| Compound | Space group | System | Theory | Remark | Result | experiment |
|---|---|---|---|---|---|---|
| tetragonal Rb₂AuF₅ | P4/mmm | - | r²SCAN+rVV10 | doubtful | electron effective mass 2.00 m₀ | - |
| trigonal Ba₂SF₂ | P3̄m1 | - | AM05 | - | electron effective mass 0.77 m₀ | - |
| orthorhombic ScSbO₄ | Cmmm | uniaxially strained by -1.6% along [010] | PBEsol | - | min. optical phonon freq. at Γ (imag. as negative) 107.2 cm^-1; direction-averaged lattice contribution to the thermal conductivity at room temperature 32.16 W/(m·K); direction-averaged lattice contribution to the thermal conductivity at room temperature with every element isotopically pure 32.34 W/(m·K) | - |
| trigonal SrMgAg₂Ga₂ | P3̄m1 | - | optB88-vdW | - | density of states within about 0.2 eV of the Fermi energy 0.429 states/eV per atom | - |
| tetragonal SrC₂ | I4/mmm | -0.5% (100) biaxial strain | r²SCAN | - | V/N 19 Å3/atom | unstrained SrC2 (I4/mmm): volume 19.09 Å³/atom (diffraction) |
| Ti3VRh2Pt2 | Fmmm | - | r²SCAN | not the ground state; doubtful | formation energy -0.8 eV/atom | - |
| Na2InSbI6 | R3 | - | PBEsol | - | min. optical phonon freq. at Γ (imag. as negative) 27.57 cm^-1 | - |
| Y3Sc2InN6 | C2/m | +3.6% uniaxial strain along [010], other dimensions held | r²SCAN | - | calculated bandgap energy 1.1 eV | - |
| cubic Ni₃PtSi₈ | Pm3̄m | - | GFN1-xTB (tight binding) | - | V/N 16 Å3/atom | - |
| Au6LiAg | Cmmm | +0.75% uniaxial strain along [010] | PBEsol | - | min. optical phonon freq. at Γ (imag. as negative) 54.15 cm^-1 | - |
| monoclinic InGaAlPTe₃ | Cm | - | HSE06 | - | formation energy -0.5 eV/atom | - |
| rhombohedral Ag₂TeI₆ | R3̄ | - | HSE12 | - | calculated min. direct gap 2.400 eV | - |
| trigonal ScGeIO₆ | P312 | at the lattice parameters of ScPbIO₆ | HSE06 | without LO-TO splitting | top zone-centre optical mode 677 cm^-1 | - |
| Zn3CdO2S2 | C2 | - | r²SCAN+D3(BJ)-ATM | - | calculated bandgap energy 1.4 eV | - |
| monoclinic PbMg₄S₃Se₂ | C2/m | - | PBEsol | - | m_h* (harmonic average over directions) 0.434 m₀ | - |
| tetragonal Cd₃Zn₂Te₅ | I4̄m2 | - | PBEsol | - | Θ_D (elastic) 180.4 K | - |
| monoclinic InAlGa₂As₂Sb₂ | Pm | - | PBEsol | - | bulk modulus K 56 GPa | - |
| tetragonal Al₃P₂N | I4̄m2 | - | PBEsol | doubtful | ε_∞ (isotropic average) 8.853; direction-averaged lattice contribution to the thermal conductivity at room temperature 29.86 W/(m·K); basal-plane (⊥ c) lattice thermal conductivity at room temperature 34.96 W/(m·K); direction-averaged lattice contribution to the thermal conductivity at room temperature with every element isotopically pure 29.86 W/(m·K); orientationally averaged refractive index in the long-wavelength limit 2.975 | - |
| orthorhombic Cd₂AlAsN₄ | Pmn2₁ | - | r²SCAN | - | formation energy -0.2 eV/atom | - |
| Mn2IrB2 | Cmmm | - | r²SCAN | - | min. optical phonon freq. at Γ (imag. as negative) 177.8 cm^-1 | - |
| cubic VCo | Pm3̄m | at the lattice parameters of VRu | PBEsol | - | net magnetic moment μ 1.0 μB per atom | - |
| monoclinic Cu₂N₂C₂SO | Pm | - | DD-r²SCANH | - | calculated bandgap energy 4.0 eV | - |
| cubic Zr₃InN | Pm3̄m | - | vdW-DF-cx | without LO-TO splitting | top zone-centre optical mode 517 cm^-1 | - |
| monoclinic Ba₄Cu₂Sb₃P | Cm | - | AM05 | - | V/N 32 Å3/atom | - |
| cubic ZnO | F4̄3m | uniaxially strained by -2.4% along [110], zero transverse strain | r²SCAN | - | min. optical phonon freq. at Γ (imag. as negative) 402.9 cm^-1 | - |
| cubic Nb₂CrMn | Fm3̄m | uniaxially strained by -2% along [001] | PBEsol | without LO-TO splitting | top zone-centre optical mode 277 cm^-1 | - |
| monoclinic Cs₂CaCd₂S₄ | C2/m | uniaxially strained by +2.4% along [100] | r²SCAN+SOC | - | calculated min. direct gap 2.456 eV | - |
| rhombohedral Cs₄LiI₅ | R3̄m | - | PBEsol | - | m_h* (harmonic average over directions) 5.730 m₀ | - |
| cubic ZrHfZn₄ | F4̄3m | - | SCAN+rVV10 | - | calculated bandgap energy 0.0 eV | - |
| K3La3S3TeSe2 | Cm | - | LDA | doubtful: it includes the strain energy of another functional's geometry | energy relative to the composition-weighted average of KLaSSe and KLaSTe in their R3m forms 4.780 meV atom⁻¹ | - |
| Li2ZnSnS4 | I-42m | - | r²SCAN+D3(BJ) | - | m_h* (harmonic average over directions) 0.626 m₀ | - |
| rhombohedral Li₄SrAs₂ | R3̄m | - | PBEsol | - | Θ_D (elastic) 391.6 K | - |